Calculated properties

Calculations on a Ge(In) center (site 2 of 5) in ordered InP0.2As0.8 (Cm) (1-in-15 replacement) with GGA-PBEsol yield a lattice parameter a of 7.420 Å, a unit-cell parameter b of 4.279 Å, a unit cell dimension c of 17.51 Å, an average distance from the dopant site to its 4 nearest neighbors of 2.516 Å and a relative change in volume per atom of -0.660 %.

Calculations on Sb2SSeTe (R3m) with r²SCAN+D3(BJ) yield a lattice parameter a of 4.064 Å, a unit cell dimension c of 29.03 Å, a ρ_calc of 5.783 g/cc, a mean NN distance of 2.852 Å and an average interlayer distance d of 9.677 Å.

With GGA-PBE, we obtain for wurtzite InP a lattice parameter a of 4.206 Å and a unit cell dimension c of 6.901 Å. In experiments on InP (P63mc), a = 4.142, c = 6.801 Å (nanostructure, X-ray diffraction).

With GGA-PBEsol, we obtain for a Fe(Cu) center (next to 12 Cu) in Cu3Ge (P-6m2) (doped with 3.7% iron) a lattice parameter a of 2.691 Å, a unit cell dimension c of 8.210 Å, an average distance from the dopant site to its 12 nearest neighbors of 2.604 Å and a relative change in volume per atom of 0.105 %.